PBE+D4 run on ordered CdS0.5Se0.5 (P3m1, No. 156) finished: volume = 26.9 Å³/atom
PBEsol run on GaScO3 (R3c, No. 161), under 10 GPa pressure finished: volume = 10.2 Å³/atom
PET-MAD-S 1.6 (machine-learned potential) run on SnMgSeTe (P4/mmm, No. 123) finished: volume = 26.9 Å³/atom
PBEsol run on ordered Si0.5Sn0.5 (R-3m, No. 166) finished: volume = 26.6 Å³/atom
r²SCAN run on wurtzite GaAs (P63mc, No. 186) finished: volume = 22.8 Å³/atom; vs measured: GaAs (F-43m): volume = 22.59 Å³/atom (diffraction)
PBE run on Ir2CoGeSi4 (Pm, No. 6), under 12 GPa pressure finished: volume = 13.6 Å³/atom
rigid-ion Morse (force field) run on Sn2TiSiO8 (P3m1, No. 156), under 3 GPa pressure finished: volume = 23.5 Å³/atom
TPSS run on ideal beta-cristobalite SiO2 finished: volume = 17.2 Å³/atom; vs measured: volume = 15.04 Å³/atom (diffraction)